IrPt3Si4 (Pm) was studied in LAK (remark: doubtful: it includes the strain energy of another functional's geometry), where its formation energy equals -0.6 eV/atom. Within PBE, PtMg (P213, no. 198) (remark: doubtful: it includes the strain energy of another functional's geometry) is found to have a formation energy of -0.6 eV/atom. When PtMg (P213) is measured, the formation enthalpy is -157 kJ/mol (give or take 0.022, at 298 K, by solution calorimetry). Within PBEsol, a 2D sheet of Sc3SbTe6 is found to have a formation energy of -0.9 eV/atom. niobium carbide (P63mc, no. 186) was studied in PET-OMat-S (machine-learned potential), where its formation energy equals 0.0 eV/atom. Experimentally, NbC (Fm-3m) has a formation enthalpy of -138 kJ/mol (298 K). InScY2N4 (Cmme, no. 67) was studied in rSCAN (remark: doubtful: it includes the strain energy of another functional's geometry), where its formation energy equals -1.5 eV/atom. Within PBEsol, SrPCl (I4mm) is found to have a formation energy of -0.9 eV/atom. MgSnO2 (I4mm) was studied in LDA, where its formation energy equals -1.9 eV/atom. BaZr3O6 (P4/mmm) was studied in SevenNet-0 (machine-learned potential), where its formation energy equals -2.8 eV/atom. Within PBEsol, WMoMgBaO8 (I-4, no. 82) is found to have a formation energy of -2.4 eV/atom. Within LDA, Ca3PVO7 (I4mm, no. 107) (remark: doubtful: it includes the strain energy of another functional's geometry) is found to have a formation energy of -2.8 eV/atom. Within PBEsol, ordered PtSe0.5Te1.5 (Pm, no. 6) (remark: doubtful: it relaxed to a cell whose proportions differ from the given one's by over 8%) is found to have a formation energy of -0.4 eV/atom. Fe4LaP12 (Im-3, no. 204) was studied in PET-OMat-S (machine-learned potential), where its formation energy equals -0.6 eV/atom.